First-principles data

[DFT (PBEsol)] CoIn2 (space group Fddd), at p = 7.5 GPa: V/N = 16.6 Å³/atom [experiment: CoIn2 (Fddd) at ambient pressure: volume = 18.46 Å³/atom (diffraction)]
[DFT (PBEsol)] Al6N5As (space group R3), (0001)-plane biaxial strain: -1%: V/N = 11.9 Å³/atom
[MACE-MPA-0+D3(BJ) (machine-learned potential)] Pb3O4 (space group Pbam), -0.5% biaxial strain in the (001) plane: V/N = 17.0 Å³/atom [experiment: unstrained Pb3O4 (P42/mbc): volume = 18.20 Å³/atom (293 K, diffraction)]
[PBEsol+D3] CsNa2P (space group Fm-3m): V/N = 26.1 Å³/atom
[SevenNet-0 (machine-learned potential)] chalcopyrite CuGaSe2, (110)-plane biaxial strain: +1.6%: V/N = 23.0 Å³/atom [experiment: unstrained CuGaSe2 (I-42d): volume = 21.76 Å³/atom (293 K, diffraction)]
[SOGGA] Hg5SSeTe3 (space group R3m), -0.8% biaxial strain in the (0001) plane: V/N = 30.9 Å³/atom
[EAM (force field)] AgPt7 (space group R-3m): V/N = 15.2 Å³/atom
[r2SCAN meta-GGA] HgSn2Se3 (space group I4/mmm): V/N = 26.0 Å³/atom